DFT results

Within DFT-r2SCAN, La$_{2}$TiVO$_{6}$ in No. 148 is found to have a volume per atom of 12.2 Å³/atom. Cs$_{4}$CdSb$_{2}$ in No. 194 was studied in DFT-PBE, where its magnetic moment equals 0.00 μ_B/atom. Within DFT-r2SCAN, NaMn$_{2}$TlAs$_{2}$ in No. 129 is found to have a calculated bandgap energy of 0.33 eV. CoSn(BO$_{3}$)$_{2}$ in No. 148 (double counting: following, kelvin: 600) was studied in PBEsol+DMFT at 600 K with no U on the anions, paramagnetic, where its DMFT gap in the paramagnetic phase equals 2.6 eV, its maximum single-axis long-lived local moment of the paramagnetic phase from DMFT equals 2.9 Bohr magnetons and its maximum instantaneous local moment along a single axis (DMFT) equals 2.88 Bohr magnetons. Within DFT-r2SCAN, Mn$_{2}$PdGe in No. 123 is found to have a current spin polarization P (maximized over direction) of 0.0 %, a largest altermagnetic splitting between spin-up and spin-down bands of 0.00 eV, an average altermagnetic (AM) splitting of opposite-spin bands of 0.000 eV and an energy by which the lowest altermagnetic ordering is favored over its best non-AM competitor of -21.6 meV per magnetic atom. NbRhGe in No. 62 was studied in DFT-PBE, where its ρ equals 9.49 g/cm3, its decomposition energy ΔE$_{d}$ (compound minus competing phases) equals -103 meV atom⁻¹, its cohesion energy equals 6.10 eV/atom and its Fermi-level density of states equals 0.23 per eV per atom. Within DFT-r2SCAN, U$_{2}$BN in No. 166 is found to have a ρ of 14.80 g/cm3, a cohesion energy of 6.35 eV/atom and a Fermi-level density of states of 1.117 per eV per atom. Within r²SCAN+U, Cs2TlVF6 in Fm-3m is found to have a volume per atom of 19.7 Å³/atom. Experimentally, Cs2TlVF6 (Fm-3m) has a volume of 19.68 Å³/atom (diffraction). ThSi in No. 63 was studied in DFT-r2SCAN, where its compression modulus equals 100 GPa. Within r²SCAN linear response, Monte Carlo, Ca2 Cr1 O6 Ru1 in No. 14 (transition: Curie) is found to have a T$_{C}$ (linear response) of 420 K. Within HSE06 with spin-orbit coupling, Sb$_{2}$Te$_{2}$Se in No. 164 is found to have a direct–fundamental bandgap difference ΔE$_{g}$ in HSE06 with SOC of 0.00 eV. LiMgMn$_{3}$O$_{12}$ in No. 146 (spin-restricted) was studied in DFT-PBE, where its volume per atom equals 17.4 Å³/atom. Within DFT-r2SCAN, RhV$_{2}$O$_{6}$ in No. 136 is found to have a ρ of 5.58 g/cm3, a decomposition energy ΔE$_{d}$ (compound minus competing phases) of 20 meV atom⁻¹, a cohesion energy of 5.63 eV/atom and a Fermi-level density of states of 0.28 per eV per atom. Within DFT-r2SCAN, LuPdZn$_{2}$ in No. 63 is found to have a magnetic moment of 0.00 μ_B/atom. Within DFT-HSE06, MgThO$_{3}$ in No. 161 is found to have a calculated bandgap energy of 6.21 eV. Within r²SCAN+rVV10, PtSeS in No. 29 is found to have a magnetic moment of 0.00 μ_B/atom.